Calculated properties

crystal	symmetry	case	theory	remark	result	observed
Cd3Mg2Se3Te2 (11-20) surface	R3m, no. 160	6.6 Å thin film	HISS	-	electron affinity (EA) 3.46 eV	-
CuPd2Mg5	Pbam, no. 55	Al substituting for Mg (13-fold site), sublattice concentration 1/20	r²SCAN	-	mean density of states in a window of roughly ±0.4 eV centred on EF 0.319 states/eV per atom	-
SnAg2BeSe4	I-4, no. 82	Bi substituting for Se, sublattice concentration 1/16	PBEsol	doubtful	net spin magnetic moment per cell 0.092 Bohr magnetons; largest local spin magnetic moment μ_spin 0.018 Bohr magnetons	-
CoTeS2	R-3m	P substituting for S, 25% P	MVS	-	mean density of states in a window of roughly ±0.4 eV centred on EF 0.677 states/eV per atom	-
AlPd3Sr2Si4	P-4m2, no. 115	neutral Si-on-Pd antisite defect (5-fold site), relative to the pure elements, supercell of 30 atoms	HSE06	doubtful: it includes the strain energy of another functional's geometry	formation enthalpy 1.05 eV	-
FeCu3Se4	P-43m, no. 215	Ga substituting for Fe, sublattice concentration 1/4	PBEsol+DMFT	-	largest persistent d-electron local moment in the paramagnet 2.237 Bohr magnetons; largest instantaneous d-shell magnetic moment 2.621 Bohr magnetons	-
rhombohedral Sb2Te3	R-3m, no. 166	Bi substituting for Sb, sublattice concentration 1/14	HSE06	-	computed largest gap near EF 0.555 eV; computed occupied-unoccupied gap 0.555 eV	undoped Sb2Te3 (tetradymite, R-3m): band gap = 0.3 eV (298 K)
Pd2Ca5Ge	Fmmm, no. 69	neutral Ca vacancy (site 1 of 3), supercell size: 32 atoms	HSE06	-	mean density of states in a window of roughly ±0.4 eV centred on EF 0.406 states/eV per atom	-
CsCl-type NpAs	-	neutral C at an interstitial site, supercell size: 32 atoms	LDA	-	mean density of states in a window of roughly ±0.4 eV centred on EF 2.552 states/eV per atom; spin polarization P close to the Fermi level 86.89 %; net spin magnetic moment per cell 61.11 Bohr magnetons; largest local spin magnetic moment μ_spin 3.479 Bohr magnetons	-
beta-V2O5	-	Ni substituting for vanadium (4-fold site), sublattice concentration 1/8	r2SCAN+D3(BJ)	-	unit-cell parameter a 6.175 angstrom; b 3.563 angstrom; mean distance between the dopant and its 4 nearest neighbours 1.826 angstrom; relative change in volume per atom -0.758 %	-
ZnHgBeS3	Imm2, no. 44	Sb substituting for S (next to 2 Be), sublattice concentration 1/15	HSE06	-	computed largest gap near EF 0.829 eV; computed occupied-unoccupied gap 0.746 eV; net spin magnetic moment per cell 1 Bohr magnetons; largest local spin magnetic moment μ_spin 0.179 Bohr magnetons	-
Al2In2NAs3	Amm2, no. 38	Cd substituting for In (next to 2 As and 2 N), 12.5% Cd substitution	HSE06	-	mean density of states in a window of roughly ±0.4 eV centred on EF 0.208 states/eV per atom	-
Ga4PAs2Sb	Amm2	neutral Ga vacancy (next to 2 As, 1 P and 1 Sb), 32-atom cell	PBEsol	-	computed occupied-unoccupied gap 0.000 eV	-
AgAu3La2	Fmmm, no. 69	Cd substituting for Au (site 1 of 2), sublattice concentration 1/18	PBEsol	-	mean density of states in a window of roughly ±0.4 eV centred on EF 0.727 states/eV per atom	-
Rb2CuAuCl6	I4/mmm	(100) surface, 3.5 Å film	HSE06	-	ionization potential (IP) 6.48 eV	-
PtZr4Si	P4/mcc, no. 124	Ta substituting for Zr, 12.5% Ta substitution	r²SCAN	-	unit-cell parameter a 6.594 angstrom; c-axis length 5.375 angstrom; mean distance between the dopant and its 15 nearest neighbours 3.196 angstrom; relative change in volume per atom -2.276 %	-
HgSiO3	R-3c, no. 167	-	r²SCAN	-	hole effective mass (harmonic mean over directions) 2.364 m_e; median of the optical transition energies 10.07 eV	-
ordered Zr0.5Ti1.5C	P-3m1, no. 164	neutral Zr-on-Ti antisite defect, relative to the pure elements, supercell of 36 atoms	SevenNet-l3i5 (machine-learned potential)	-	formation enthalpy 0.24 eV	-
GaZn4Ba5	P4/mmm, no. 123	-	MACE-MPA-0 (machine-learned potential)	-	B0 27 GPa	-
AuLiS2 (100) surface	C2/m, no. 12	16.8 Å thin film	PBEsol	-	ionization potential (IP) 5.65 eV	-
FeLa2BaS5	I4/mcm, no. 140	-	r²SCAN	-	unit-cell parameter a 8.012 angstrom; c-axis length 13.52 angstrom	-
D019 Ti3In	P63/mmc	Cu substituting for In, 25% Cu	r2SCAN+SOC	-	mean density of states in a window of roughly ±0.4 eV centred on EF 1.267 states/eV per atom	-
PtHf2Se3Te3	-	free-standing 2D crystal	HSE06	-	computed largest gap near EF 0.945 eV; computed occupied-unoccupied gap 0.945 eV	-
NiAl4	I4/mmm	(110) surface, 7.8 Å film	HSE06	doubtful: it includes the strain energy of another functional's geometry	specific surface energy 1.37 J m⁻²	-
CaLa4Te5	I4/mmm	(001) surface, 16.0 Å film	HISS	-	mean density of states in a window of roughly ±0.2 eV centred on EF 0.358 states/eV per atom	-
Ir2Si	Pnma	Ge substituting for Si, 1 in 8	r²SCAN	-	ΔE_sub 1.25 eV	-
ordered AlSb0.5As0.5	Cmmm, no. 65	-	HSE06	-	unit-cell parameter a 9.973 angstrom; b 10.43 angstrom; c-axis length 4.198 angstrom; density 3.813 g/cm3; mean distance to the closest neighbouring atom 2.516 angstrom; avg. distance from Al to its 4 NNs 2.568 angstrom	-
Cd2ZnS2Se	Cm	-	r²SCAN	-	unit-cell parameter a 21.37 angstrom; b 4.076 angstrom; c-axis length 7.125 angstrom	-
β-GaAgO2 (100) surface	-	10.9 Å thin film	SCAN+rVV10	-	computed VBM–CBM gap 0.43 eV	bulk GaAgO2 (Pna21): band gap = 2.2 eV (powder)
Zn2Mg5Sr	Immm, no. 71	neutral Zn vacancy, relative to the pure elements, supercell of 24 atoms	HSE06	doubtful: it includes the strain energy of another functional's geometry	formation enthalpy 0.80 eV	-
ordered Cs1.5K0.5S	P-4m2, no. 115	Se substituting for S, sublattice concentration 1/8	PBEsol	-	ΔE_sub -0.03 eV	-
Zn4RuHf5	P4/mmm, no. 123	Nb substituting for Hf (site 1 of 3), sublattice concentration 1/20	PBEsol	doubtful	ΔE_sub 0.60 eV	-